First-principles data

Calculations on tetragonal InCuCa2 [P4/mmm] with PET-OMat-S (machine-learned potential) yield a C44 of 28.48 GPa, a Hill-averaged Poisson ratio of 0.252, a polycrystalline P-wave velocity of 3.963 km s⁻¹, an isotropic aggregate VS of 2.282 km s⁻¹ and a Debye temperature (elastic) of 256.4 K.

With PET-OMAD-S (machine-learned potential), we obtain for GaB2N2P [I-4m2] a C44 of 171.3 GPa, a Hill-averaged Poisson ratio of 0.224, a theoretical Vickers hardness (Hv, empirical model) of 20.67 GPa, a polycrystalline P-wave velocity of 9.398 km s⁻¹, an isotropic aggregate VS of 5.605 km s⁻¹ and a Debye temperature (elastic) of 870.7 K.

With MACE-MPA-0 (machine-learned potential), we obtain for trigonal In2Ti6O [P-3m1] (remark: doubtful: the cell is unstable against strain in DFT) a C44 of 61.08 GPa, a Hill-averaged Poisson ratio of 0.299, a polycrystalline P-wave velocity of 5.779 km s⁻¹, an isotropic aggregate VS of 3.092 km s⁻¹ and a Debye temperature (elastic) of 405.0 K.

Calculations on CsKIn2Cl6 [R3] with MACE-MPA-0 (machine-learned potential) yield a C44 of 7.70 GPa, a largest normal-mode wavenumber at the simulation cell's Brillouin-zone center of 260.0 1/cm, a Hill-averaged Poisson ratio of 0.335, a polycrystalline P-wave velocity of 2.840 km s⁻¹, an isotropic aggregate VS of 1.415 km s⁻¹ and a Debye temperature (elastic) of 146.1 K.

With PBEsol, we obtain for Pt [Fm-3m] a C44 of 77.91 GPa, a Hill-averaged Poisson ratio of 0.395, a polycrystalline P-wave velocity of 4.180 km s⁻¹, an isotropic aggregate VS of 1.742 km s⁻¹ and a Debye temperature (elastic) of 237.8 K. Experimentally, it has a C44 of 76.5 GPa (fcc), a Poisson's ratio of 0.38 (polycrystal, 295 K), a longitudinal speed of sound of 3.96 km/s (298 K), a transverse speed of sound of 1.67 km/s (298 K) and a Debye temperature of 240 K (compiled low-temperature limit).

Calculations on tetragonal W2V5Ti [I4/mmm] with PET-MAD-S 1.6 (machine-learned potential) yield a C44 of 34.91 GPa, a Hill-averaged Poisson ratio of 0.385, a polycrystalline P-wave velocity of 4.705 km s⁻¹, an isotropic aggregate VS of 2.036 km s⁻¹ and a Debye temperature (elastic) of 280.8 K.

Calculations on tetragonal Zn6NbHf [P4/mmm] with PET-OMat-S (machine-learned potential) yield a C44 of 71.07 GPa, a Hill-averaged Poisson ratio of 0.299, a polycrystalline P-wave velocity of 4.395 km s⁻¹, an isotropic aggregate VS of 2.353 km s⁻¹ and a Debye temperature (elastic) of 311.0 K.

Calculations on HgMg3S3Te [R3m] with SevenNet-l3i5 (machine-learned potential) yield a C44 of 14.02 GPa, a Hill-averaged Poisson ratio of 0.355, a polycrystalline P-wave velocity of 4.122 km s⁻¹, an isotropic aggregate VS of 1.953 km s⁻¹ and a Debye temperature (elastic) of 219.6 K.